Ni2In (No. 62), +1.5% axial strain in the [001] direction
functional: DFT-r2SCAN
volume per atom: 13.6 Å3/atom
observed: unstrained Ni2In (P63/mmc): volume = 13.56 Å³/atom (diffraction)

ScNi2Pt2Au (Imm2), +0.8% biaxial strain in the (001) plane
functional: PET-MAD-S 1.6 (machine-learned potential)
volume per atom: 15.1 Å3/atom